DFT results

[PBE+D3(BJ)] WMoS4 (space group Pm), sheet, 3 layers: cleavage energy Ecl = 0.56 J/m^2
[PBE+D3(BJ)] Al4TeSeS2 (space group P3m1, no. 156): lattice parameter a = 3.728 Å, unit-cell edge length c = 16.17 Å
[PBE] MgCuAs (space group P4/nmm, no. 129): mean density of states in a window of roughly ±0.2 eV centred on EF = 0.062 states/eV per atom
[PBE] θ-Al2Cu (space group I4/mcm), neutral Cu vacancy, 24-atom cell: avg. 1NN radial relaxation around the defect (+ outward, − inward) = -0.056 Å, displacement d_max of the most displaced host atom = 0.082 Å
[PBEsol] stishovite (SiO2) (space group P4_2/mnm, no. 136), (100) slab, 4.2 Å film: calculated smallest direct gap = 4.532 eV [expt.: bulk SiO2 (P42/mnm): optical gap 8.75 eV (single crystal, 290 K, optical absorption threshold)]
[WC] Nb6AlSn (space group Pm-3, no. 200) (remark: doubtful: it includes the strain energy of another functional's geometry): energy of mixing ΔE_mix (reference states: Nb3Al and Nb3Sn, both in space group Pm-3n) = 1.863 meV atom⁻¹
[LDA] (110)-oriented thortveitite-type Y2Si2O7 surface, 16.1 Å film: CBM depth below vacuum = 2.27 eV
[LAK] HfSn3Se8 (space group P2/m), S substituting for Se (site 3 of 4), 1 in 16: mean density of states in a window of roughly ±0.4 eV centred on EF = 0.037 states/eV per atom
[PET-MAD-S 1.6 (machine-learned potential)] hexagonal TiB2, neutral missing Ti atom (V_Ti), 24-atom cell, B-rich: formation energy = 1.52 eV
[PBE] Y2Sc2InN5 (space group Cm, no. 8): calculated largest spacing between adjacent energy levels near the Fermi level = 1.037 eV, calculated energy gap between occupied and unoccupied states = 1.037 eV
[PET-OMat-S (machine-learned potential)] (110)-oriented V2N surface (space group I4_1/amd, no. 141), 7.0 Å film: E_surf = 2.70 J/m^2
[PBE] In2GaSb3 (space group P3m1), (11-20) surface, 9.0 Å film: calculated band gap = 0.77 eV
[PBE] GaAl3O6 (space group R3, no. 146), substitutional Ge impurity at the Ga site (Ge_Ga), 1 in 4 (remark: doubtful: it includes the strain energy of another functional's geometry): substitutional energy = 2.77 eV
[r²SCAN] Al2SbP (space group R3m), (11-20) surface, 8.2 Å film: IP = 5.38 eV
[LDA] InAlN2 (space group I-42d), neutral N vacancy, 32-atom cell (remark: doubtful): net μ_spin per cell = 0.000 μ_B, highest spin magnetic moment among all atomic sites = 0.000 μ_B
[r²SCAN] In2Al2P3As (space group R3m), Zn substituting for Al (next to 3 As and 1 P), 1 in 8: calculated largest spacing between adjacent energy levels near the Fermi level = 1.518 eV, calculated energy gap between occupied and unoccupied states = 0.000 eV